PET-OMAD-S (machine-learned potential) gives CuAl3 [Pm-3m] a G_Hill of 33.77 GPa, a Hill-averaged Young's modulus of 89.42 GPa, an energy difference ΔE with respect to the C2/m phase of 6.99 meV per atom, a ν (Hill average) of 0.324, a longitudinal acoustic velocity (polycrystalline average) of 5.638 km s⁻¹ and an isotropic aggregate VS of 2.878 km s⁻¹. r²SCAN gives InPS4 [I-4] (biaxially strained by -1.5% in the (100) plane) a c of 8.911 Å, a density ρ of 3.099 g/cc, an average nearest-neighbor distance of 2.122 Å, a minimum first-shell distance around S of 2.046 Å, a longest S–neighbour distance in the first coordination sphere of 2.049 Å and an εzz (z normal to the (100) plane) of 1.070 %. As measured, unstrained InPS4 (I-4) has a = 5.623, c = 9.058 Å (diffraction). As measured, unstrained InPS4 (tetragonal, I-4) has a density of 3.16 g/cm³. GGA-PBEsol gives hexagonal InGaO3 [P6_3/mmc] a unit cell dimension a of 3.329 Å, a c of 12.06 Å, a density ρ of 6.672 g/cc, an average nearest-neighbor distance of 1.992 Å, a minimum first-shell distance around O of 1.922 Å and a longest O–neighbour distance in the first coordination sphere of 2.192 Å. When InGaO3 (P63/mmc) is measured, a = 3.31, c = 12.039 Å (database record of J. Inorg. Nucl. Chem. 30). GGA-PBE gives β-gallium sesquioxide (uniaxial strain ε = +3% along [010]) an elastic strain energy of 6.845 meV per atom and a σ (uniaxial, tension positive) of 6.698 GPa. rev-vdW-DF2 gives CdCl2-type manganous chloride (remark: not the ground state) a C44 of 5.83 GPa, a maximum local spin moment of 4.435 μB and a ν (Hill average) of 0.288. GGA-PBE gives rhombohedral barium metatitanate (+2% (0001) biaxial strain, out-of-plane dimension fixed) a total (electronic + ionic) dielectric constant of 27.5. When unstrained BaTiO3 (trigonal, R3m) is measured, the static permittivity is 500 (173 to 203 K, approximate, below 1e8 Hz). GGA-PBEsol gives ScInN2 [P4/mmm] a unit cell dimension a of 3.214 Å, a c of 4.600 Å, a density ρ of 6.564 g/cc, an average nearest-neighbor distance of 2.272 Å, a minimum first-shell distance around Sc of 2.272 Å and a longest Sc–neighbour distance in the first coordination sphere of 2.300 Å. GGA-PBEsol gives TaV2MoCN3 [P3m1] (-1.2% biaxial strain in the (0001) plane) a total density of states (TDOS) at EF of 0.273 states/eV per atom. DFT-LDA predicts that wurtzite GaN [P63mc] (+1.5% biaxial strain in the (0001) plane) has an elastic strain energy of 6.815 meV per atom and a mean biaxial stress (tension positive) of 6.330 GPa. GGA-PBEsol predicts that HfZrTi2Se8 [Pm] has a calculated direct gap Eg,dir of 0.157 eV. SevenNet-0 (machine-learned potential) gives SrTi2HfO6 [P4/mmm] an E_f of -2.77 eV/atom. GGA-PBEsol gives Mg2SnSiN4 [I-4] (biaxially strained by -1.5% in the (100) plane) an atomic volume of 12.0 Å³ per atom. GGA-PBE predicts that BaCdPF [P4/nmm] (biaxially strained by +1.5% in the (001) plane) has a calculated direct gap Eg,dir of 1.026 eV. GLLB-SC predicts that a nanosheet of gallium monoselenide (+0.5% uniaxial strain along the shortest lattice vector) has an electron band mass of 0.17 m_0. PBE+rVV10L predicts that In3GaSe3S [P3m1] (biaxially strained by -2.4% in the (0001) plane) has a hole effective mass (harmonic mean over directions) of 0.233 m_0. GGA-PBE predicts that BaPd2PSb [P4mm] (+2% (001) biaxial strain, out-of-plane dimension fixed) has a density of electronic states g(E) within roughly 0.2 eV on either side of the Fermi level of 0.292 states/eV per atom, an elastic strain energy of 8.358 meV per atom and a mean biaxial stress (tension positive) of 2.757 GPa.